We ran DFT (PBE) on ordered AlIn0.5Ga0.5O3 [R3, rhombohedral] (+2% biaxial strain in the (0001) plane) and found that its V/N is 10.3 Å3/atom.
We ran r2SCAN meta-GGA on Pb2ZrTiO6 [P4mm] (-1.2% biaxial strain in the (001) plane) and found that its V/N is 13.7 Å3/atom.
When Hf3S4Se2 [P-3m1, trigonal] is calculated with rev-vdW-DF2, the V/N is 22.9 Å3/atom.
When CoPt2Si4Ti [Pm, monoclinic] is calculated with LAK, the V/N is 14.7 Å3/atom.
When ordered W0.5Mo0.5S2 [P-6m2, hexagonal] (+2% biaxial strain in the (0001) plane) is calculated with PBE+D3(BJ), the V/N is 17.9 Å3/atom.
We ran EAM (force field) on Cu5Ta2Ti3 [P3m1, trigonal] and found that its V/N is 15.3 Å3/atom.
We ran DFT (PBEsol) on TaSbO5 [P1] (P1 order with 33% unlike pairs) and found that its V/N is 13.8 Å3/atom.
We ran PBE+D3(BJ) on MgO2Sn [P21/m, monoclinic] and found that its V/N is 16.1 Å3/atom.
We ran DFT (PBE) on Mg2HgZn2Te5 [R3m] (R3m order with 25% unlike pairs) and found that its V/N is 33.0 Å3/atom.
We ran Stillinger-Weber (force field) on ordered ZnS0.25Se0.25Te0.5 [P3m1, trigonal] and found that its V/N is 24.9 Å3/atom.
We ran PET-OMat-S (machine-learned potential) on IrPdSi2 [Pmc21] and found that its V/N is 14.8 Å3/atom.
We ran DFT (PBEsol) on platinum monosilicide [P63/mmc, hexagonal] and found that its V/N is 15.7 Å3/atom. When PtSi (Pnma) is measured, the volume is 14.79 Å³/atom (diffraction).
We ran PET-OMat-S (machine-learned potential) on manganous sulfide [P63/mmc, hexagonal] (remark: not the ground state; doubtful: it relaxed to a cell whose proportions differ from the given one's by over 8%) and found that its V/N is 15.1 Å3/atom. As measured, MnS (F-43m) has a volume of 21.95 Å³/atom (diffraction).
We ran DFT (PBEsol) on CHfNTi [P4/mmm, tetragonal] (-1% biaxial strain in the (001) plane) and found that its V/N is 10.6 Å3/atom.
We ran PET-OMat-S (machine-learned potential) on Cd3Pd [Pm-3m, cubic] and found that its V/N is 19.3 Å3/atom.
We ran PET-OMAD-S (machine-learned potential) on CdHgTe3Zn [P3m1, trigonal] (+1.6% uniaxial strain along [11-20]) and found that its V/N is 32.4 Å3/atom.
When CsCl-type ruthenium monosilicide [Pm-3m, cubic] is calculated with CHGNet 0.3.0 (machine-learned potential), the V/N is 12.7 Å3/atom.
We ran DFT (PBEsol) on BaHfO2S [P4/mmm, tetragonal] and found that its V/N is 17.9 Å3/atom.
We ran DFT (PBEsol) on ZrGe2SiO8 [C2] (C2 order with 100% unlike pairs) and found that its V/N is 16.8 Å3/atom.
We ran r2SCAN meta-GGA on β-brass (CuZn) [Pm-3m, cubic] and found that its V/N is 12.6 Å3/atom. Measurements on it find a volume of 12.77 Å³/atom (diffraction).
We ran DFT (PBEsol) on AlCNbW [P-3m1, trigonal] and found that its V/N is 13.7 Å3/atom.
When Al2AsP [P-4m2] is calculated with PBE+D3(BJ), the V/N is 21.5 Å3/atom.
When hcp aluminium is calculated with DFT (PBE), the V/N is 16.6 Å3/atom. As measured, Al (Fm-3m) has a volume of 16.41 Å³/atom (diffraction).
We ran DFT (PBEsol) on Cd3Ga2O6 [R3m, rhombohedral] (+1.5% uniaxial strain along [11-20]) and found that its V/N is 13.3 Å3/atom.
We ran PET-OMat-S (machine-learned potential) on ordered PtNiGe0.5Si1.5 [Pm, monoclinic] (+1.5% uniaxial strain along [010]) and found that its V/N is 14.2 Å3/atom.
When Ni3PbS2Sn [R-3m, rhombohedral] (+2.4% biaxial strain in the (0001) plane) is calculated with SevenNet-l3i5 (machine-learned potential), the V/N is 17.7 Å3/atom.
When PbZnSSe [Pmm2] is calculated with DFT (PBEsol), the V/N is 27.6 Å3/atom.
When L12 Pt3Zn is calculated with DFT (PBE), the V/N is 15.2 Å3/atom. Experimentally, it has a volume of 14.75 Å³/atom (diffraction).
We ran revPBE on gold [Fm-3m, cubic] (+0.8% biaxial strain in the (001) plane) and found that its V/N is 18.2 Å3/atom. Experimentally, unstrained Au (Fm-3m) has a volume of 16.96 Å³/atom (diffraction).
When GeSi2N4 [Pm] is calculated with DFT (PBE), the V/N is 11.3 Å3/atom.
When Ge3Ti3V2 [P63/mcm, hexagonal] (-0.8% uniaxial strain along [0001]) is calculated with r2SCAN meta-GGA, the V/N is 14.9 Å3/atom.
When GaIn2O6Sc [R3, rhombohedral] (+1.2% biaxial strain in the (0001) plane) is calculated with MACE-MPA-0 (machine-learned potential), the V/N is 12.2 Å3/atom.